First-principles data

IGZO [R3m, No. 160], -3% uniaxial strain along [11-20] by DFT-HSE06 => calculated minimum direct band gap 2.977 eV, total energy per atom referenced to zero strain 6.116 meV per atom, σ_uniaxial (tensile > 0) -5.665 GPa [lab value: unstrained InGaZnO4 (R-3m): band gap = 3.5 eV (single crystal)]
Sc2InAlN4 [P2/m, No. 10], +2.4% uniaxial strain along [100] by DFT-HSE06 => calculated minimum direct band gap 2.755 eV
r-BN [R3m], +2% uniaxial strain along [11-20], other dimensions held by DFT-HSE06 => calculated minimum direct band gap 6.021 eV [lab value: BN (hexagonal (h-BN), P63/mmc): smallest direct gap = 6.45 eV (film, doped, 300 K, photocurrent excitation spectroscopy)]
CsNa2As [R3m, No. 160] by DFT-HSE06 => calculated minimum direct band gap 0.529 eV
MgBeGe2P4 [I-4] by DFT (LDA) => calculated minimum direct band gap 1.217 eV
PdHgF6 [R-3], on the lattice of NiHgF6 by GW (G0W0@r²SCAN) => calculated minimum direct band gap 4.215 eV
Sc2InN3 [P-3m1], -2.4% biaxial strain in the (0001) plane by PBE0 => calculated minimum direct band gap 3.853 eV
Ca2BN2H [R-3m, No. 166] by HLE17 => calculated minimum direct band gap 4.059 eV